Simulation summary

| Compound | Symmetry | System | Method | Result | measured |
|---|---|---|---|---|---|
| Li2Al2SeS3 | Pc, No. 7 | - | r2SCAN | clamped-ion permittivity ε_∞ computed with the r2SCAN functional 4.13 | - |
| Li4CoFeO6 (lithium cobalt iron oxide) | Cm, No. 8 | - | r2SCAN | mass density 3.11 g/cm³; signed distance to the hull of all other phases (positive above) 138 meV per atom; cohesive energy (E_coh) 4.44 eV atom⁻¹ | - |
| GdHfTeI5 | P2/m, No. 10 | - | r2SCAN | mass density 5.33 g/cm³; signed distance to the hull of all other phases (positive above) 72 meV per atom; cohesive energy (E_coh) 3.62 eV atom⁻¹ | - |
| Tl2PdF6 | Fm-3m | - | r2SCAN | net spin moment 0.00 μ_B/atom | - |
| Tl3CrF6 (thallium chromium fluoride) | Fm-3m, No. 225 | - | r2SCAN | r2SCAN saturation magnetization μ_0M_s 0.00 T | - |
| Mo2AlSi3 (molybdenum aluminum silicide) | C2, No. 5 | - | r2SCAN | mass density 6.10 g/cm³; signed distance to the hull of all other phases (positive above) 41 meV per atom; cohesive energy (E_coh) 5.21 eV atom⁻¹; total density of states (TDOS) at E_F 0.52 per eV per atom | - |
| SrSiTeO6 | P-31c, No. 163 | gap: HSE06 | the Bethe-Salpeter equation (on r2SCAN's bands, from HSE06's gap) | energy of the lowest optically active exciton (with E_g from HSE06) 4.76 eV | - |
| rutile PdF2 | P42/mnm | - | HSE06 | volume 14.2 Å³ per atom | volume = 13.64 Å³/atom (diffraction) |
| Co2Pd5Sn | P4/mmm | - | PBE | maximum local moment m_max 2.11 Bohr magnetons; μ_0M 0.00 T; modulus of the electron spin polarization P(E_F) 0.0 %; energy advantage of parallel spin alignment over the best alternative arrangement -13 meV per magnetic atom | - |
| 3R-Gd2Co7 | - | - | r2SCAN | mass density 9.24 g/cm³; signed distance to the hull of all other phases (positive above) 2 meV per atom; cohesive energy (E_coh) 4.65 eV atom⁻¹; total density of states (TDOS) at E_F 0.97 per eV per atom | - |
| CeYS2 (cerium yttrium sulfide) | R-3m, No. 166 | - | PBE | maximum local moment m_max 0.78 Bohr magnetons; μ_0M 0.00 T; modulus of the electron spin polarization P(E_F) 0.0 %; energy advantage of parallel spin alignment over the best alternative arrangement -3 meV per magnetic atom | - |
| Ba2SrUO6 | P21/c | - | r2SCAN | heat of formation -3.35 eV atom⁻¹ | Ba2SrUO6 (perovskite type): formation enthalpy = -3257.3 kJ/mol (298.15 K, solution calorimetry) |
| CoFeF6 | P21/c | transition: Curie | r2SCAN+U fit to orders, mean field | mean-field estimate of the Curie point from J_ij fitted to spin-configuration energies 588 K | - |
| SrCoGe2O6 | R3, No. 146 | - | r2SCAN+U | volume 12.9 Å³ per atom | - |
| skutterudite-type NiP3 | - | - | r2SCAN | heat of formation -0.33 eV atom⁻¹ | formation enthalpy = -48 kcal/mol, or -0.52 eV/atom (298 K) |
| CrHf2O5 (chromium hafnium oxide) | C2/m, No. 12 | - | PBE | mass density 7.28 g/cm³; signed distance to the hull of all other phases (positive above) 166 meV per atom; cohesive energy (E_coh) 6.91 eV atom⁻¹ | - |
| zircon GdVO4 | - | element: Li | r2SCAN | average binding energy of interstitial Li 1.32 eV atom⁻¹; average lithium insertion voltage 1.32 V; ΔV/V_0 on Li insertion 4.6 %; moles of Li atoms taken up per mole of host formula units 1; energy above the convex hull of competing phases when fully loaded with lithium 68 meV per atom | - |
| KNiF4 (potassium nickel fluoride) | Cmcm, No. 63 | transition: Néel | r2SCAN+U fit to orders, Monte Carlo | T_N from exchange constants fitted to spin-configuration energies 99 K | - |
| C5H5NCl2 | Cm, No. 8 | - | r2SCAN+D4 | heat of formation -0.05 eV atom⁻¹ | - |
| spinel MnCr2S4 | Fd-3m, No. 227 | - | r2SCAN | net spin moment 0.86 μ_B/atom | saturation moment per atom = 0.181 μB (spinel, 4.2 K, at 10 kOe) |
| VCoP | Pnma | - | PBE | modulus of rigidity (G) 122 GPa; E 311 GPa | - |
| RbNaSn2O3 (rubidium sodium tin oxide) | R32, No. 155 | - | HSE06, on r2SCAN's cells | dE_g/d(ln V) (HSE06) 2.74 eV; HSE06 gap pressure coefficient ∂E_g/∂p -124.2 meV per GPa | - |
| La2V2O3Te2 | I4/mmm, No. 139 | - | r2SCAN | mass density 6.51 g/cm³; signed distance to the hull of all other phases (positive above) 53 meV per atom; cohesive energy (E_coh) 5.78 eV atom⁻¹ | - |
| Mn3Ni2Be4Tl | I4/mmm | - | the learned potential PET-OMATPES, at its own relaxed structure and not DFT's | volume after relaxation with a machine learning potential 12.36 Å³ per atom; MLIP formation energy (MLIP-relaxed structures) -0.163 eV atom⁻¹; formation energy with respect to competing phases, with relaxations and energies from the same ML interatomic potential 116 meV per atom | - |